Simulation summary

Task: estimate the DFT (PBEsol) result for half-Heusler IrHfAs.
Answer: atomic volume 18.7 Å³ per atom

Q: What does HISS give for Hg3ZnSeTe3 (Cm)?
A: The atomic volume is 31.5 Å³ per atom.

Task: estimate the DFT (PBEsol) result for V4WCr (P4/mmm).
Answer: atomic volume 13.1 Å³ per atom

Task: estimate the vdW-DF3-opt1 result for layered MoLiO2 (R-3m) (external pressure of 6 GPa).
Answer: atomic volume 8.6 Å³ per atom

Q: What does hybrid DFT (HSE06) give for KNaMgTe2 (I-4m2)?
A: The atomic volume is 34.2 Å³ per atom.

Q: What does r2SCAN+D3(BJ) give for monoclinic ZrNbS2Te2 (Cm)?
A: The atomic volume is 25.0 Å³ per atom.

Task: estimate the EAM (force field) result for Fe2Pd (Cmmm).
Answer: atomic volume 12.9 Å³ per atom

Task: estimate the optB86b-vdW result for tetragonal hafnium zirconium tantalum germanide HfZrTa2Ge2 (I4mm) (uniaxial strain ε = +1% along [110]).
Answer: atomic volume 18.4 Å³ per atom

Q: What does PET-OMAD-S (machine-learned potential) give for monoclinic AgAu3Al intermetallic (Cm)?
A: The atomic volume is 16.4 Å³ per atom.

Q: What does r2SCAN+D3(BJ) give for tetragonal AlBiO2S (P4mm)?
A: The atomic volume is 15.1 Å³ per atom.

Q: What does DFT (r2SCAN) give for rhombohedral ordered In0.25Al0.75Sb (R3m)?
A: The atomic volume is 30.8 Å³ per atom.

Task: estimate the HSE06+D3(BJ) result for trigonal Ga3InTe2S2 (P3m1) (external pressure of 1.5 GPa).
Answer: atomic volume 24.6 Å³ per atom

Task: estimate the r2SCAN-L result for fluorite-type CoSi2 (Fm-3m) (uniaxial strain ε = -2% along [111]).
Answer: atomic volume 12.5 Å³ per atom
When unstrained CoSi2 (Fm-3m) is measured, the volume is 12.87 Å³/atom (diffraction).

Task: estimate the PET-OMAD-S+D3(BJ) (machine-learned potential) result for Ga5AlAs6 (P3m1).
Answer: atomic volume 22.0 Å³ per atom

Task: estimate the PET-OMat-S (machine-learned potential) result for MgCdSe2 (P-4m2) (-0.75% biaxial strain in the (100) plane).
Answer: atomic volume 28.2 Å³ per atom

Task: estimate the r2SCAN+rVV10 result for rhombohedral ordered Sn2.5Si0.5C (R3m).
Answer: atomic volume 22.4 Å³ per atom